According to HSE, rhombohedral SrAcAlTiO6 in R3m, No. 160 has an energy of formation of -3.34 eV per atom.

According to r²SCAN, tetragonal NbMo4ReSi2 in P-4m2, No. 115 has a density of 10.13 g/cm³, an energy above competing phases of 51 meV/atom, a cohesive energy of 6.07 eV/atom and a states at Fermi level of 0.43 per eV per atom.

According to r²SCAN, Zr3Ir in I-42m has a largest atomic moment of 0.14 μB, a magnetisation of 0.03 T, a size of the spin polarisation at Fermi level of 8 % and a lead of parallel spins over the best other order of 5 meV per magnetic atom.

According to r²SCAN, tetragonal MgNb3Ru4 in I4/mmm, No. 139 has a density of 9.53 g/cm³, an energy above competing phases of -17 meV/atom, a cohesive energy of 6.14 eV/atom and a states at Fermi level of 0.41 per eV per atom.

According to a hybrid's calculation of manganese's light (HSE06 ΔSCF on r²SCAN+U's structure, scaled to measurement), tetragonal magnesium sulphate (MgSO4) in I41/amd, No. 141 has an energy of Mn²⁺'s emission of 2.55 eV.

At the r²SCAN level, orthorhombic Ta10As3Se2 in Cmme, No. 67 shows a volume of 18.6 Å³ per atom.

At the r²SCAN level, C40 NbSi2 in P6222 (slab: large) (remark: +1.10 eV and +0.81 eV on other faces) shows an adsorption energy of H less that of N by r2SCAN of 1.55 eV.

According to r²SCAN, a monoclinic SrSn5As4(201) slab in P2/m, No. 10 has a surface energy of 0.35 J/m².

At the r²SCAN level, cubic Ti3PtN in Pm-3m, No. 221 shows a volume of 13.6 Å³ per atom.

According to r²SCAN, the (150) surface of ZrNiB2 in Cmcm (no spin) has a surface energy of 2.62 J/m².

At the r²SCAN+rVV10 level, a rhombohedral NaZnSnPS(10-14) slab in R3m, No. 160 (remark: may be polar) shows a surface energy of 0.74 J/m².

At the r²SCAN level, trigonal Zn8Ti12N9 in P-3, No. 147 shows a largest atomic moment of 0.94 μB, a magnetisation of 0.00 T, a size of the spin polarisation at Fermi level of 0.00 % and a lead of parallel spins over the best other order of -15 meV per magnetic atom.